First-principles data

Calculations on Ag1 Cd2 Ga1 Se4 (Cm, #8) with DFT-HSE06 yield a computed bandgap energy of 0.67 eV. In experiments on Ag1 Cd2 Ga1 Se4 (phase not stated), the band gap is 1.74 eV (77 K, approximate value).
Calculations on Se12 Te17 (P1, #1) with G0W0 with spin-orbit coupling yield a computed bandgap energy of 0.96 eV.
With DFT-r2SCAN, we obtain for Ta2Ni3Ru3 (P-6m2) a computed bandgap energy of 0.00 eV.
With DFT-HSE06, we obtain for thortveitite-type Mg₂As₂O₇ a computed bandgap energy of 5.58 eV.
Calculations on N1 Ti1 V2 (P4/nmm, #129) with DFT-r2SCAN yield a computed bandgap energy of 0.00 eV.
With DFT-HSE06, we obtain for Ag4 Cd1 Ge2 S7 (Cc, #9) a computed bandgap energy of 1.87 eV.
With HSE06+D3, we obtain for B2 K1 Nb1 O6 (Pmn2₁, #31) a computed bandgap energy of 5.05 eV.
With DFT-HSE06, we obtain for Ag2 Br6 Mo1 (R-3, #148) a computed bandgap energy of 0.31 eV.
Calculations on O12 Ra1 Sr3 Ti4 (P4/mmm, #123) with DFT-r2SCAN yield a computed bandgap energy of 2.21 eV.
With DFT-r2SCAN, we obtain for Zr2B (I4/m) a computed bandgap energy of 0.00 eV.
With DFT-r2SCAN, we obtain for Lu2 O5 Ti1 (Pnma, #62) a computed bandgap energy of 3.66 eV.
Calculations on Ga1 K1 Te2 (I4/mcm, #140) with G0W0 with spin-orbit coupling yield a computed bandgap energy of 1.70 eV.
With r²SCAN+rVV10, we obtain for Si1 Te4 Y5 (I4/m, #87) a computed bandgap energy of 0.00 eV.
Calculations on Cd5 Se4 Te1 (I-4, #82) with DFT-HSE06 yield a computed bandgap energy of 1.49 eV. Experimentally, CdSe0.8Te0.2 (alloy, P63mc) has a band gap of 1.56 eV (film, optical absorption).
Calculations on Ca2 Hf7 O16 (R-3, #148) with an optimally tuned hybrid with spin-orbit coupling yield a computed bandgap energy of 6.81 eV.
With DD-r²SCANH with spin-orbit coupling, we obtain for Ca1 O3 Pb2 (Pnma, #62) a computed bandgap energy of 3.00 eV.
With HSEsol, we obtain for Cu1 Ni7 S16 (P-1, #2) a computed bandgap energy of 0.53 eV.
Calculations on Ca5 O6 Zn1 (C2/m, #12) with DFT-HSE06 yield a computed bandgap energy of 5.16 eV.
Calculations on β-AgVO₃ (Cm, #8) with an optimally tuned hybrid with spin-orbit coupling yield a computed bandgap energy of 3.75 eV.
With DFT-HSE06, we obtain for K2Sn(SeO4)2 (R-3m) a computed bandgap energy of 4.41 eV.
With DFT-r2SCAN, we obtain for NdMgGa (P-62m) (remark: 4f levels left out) a computed bandgap energy of 0.00 eV.
Calculations on Ba3GeCl2 (Immm) with r²SCANh yield a computed bandgap energy of 0.29 eV.
With DFT-HSE06, we obtain for Ge1 Mg2 O4 (Imma, #74) a computed bandgap energy of 4.92 eV. In the lab, Ge1 Mg2 O4 (spinel, Fd-3m) shows an optical gap of 5.1 eV (film, spectroscopic ellipsometry).
With r²SCANh, we obtain for Bi6 Ga1 O36 Y17 (P1, #1) a computed bandgap energy of 3.73 eV.